NaCl-type TlI was studied in PET-OMAD-S (machine-learned potential), where its volume per atom equals 40.6 Å³ per atom. In the lab, TlI (Pm-3m) shows a volume of 36.99 Å³/atom (diffraction).
Within r2SCAN, antifluorite K₂Se is found to have a volume per atom of 37.8 Å³ per atom. In the lab, it shows a volume of 37.69 Å³/atom (diffraction).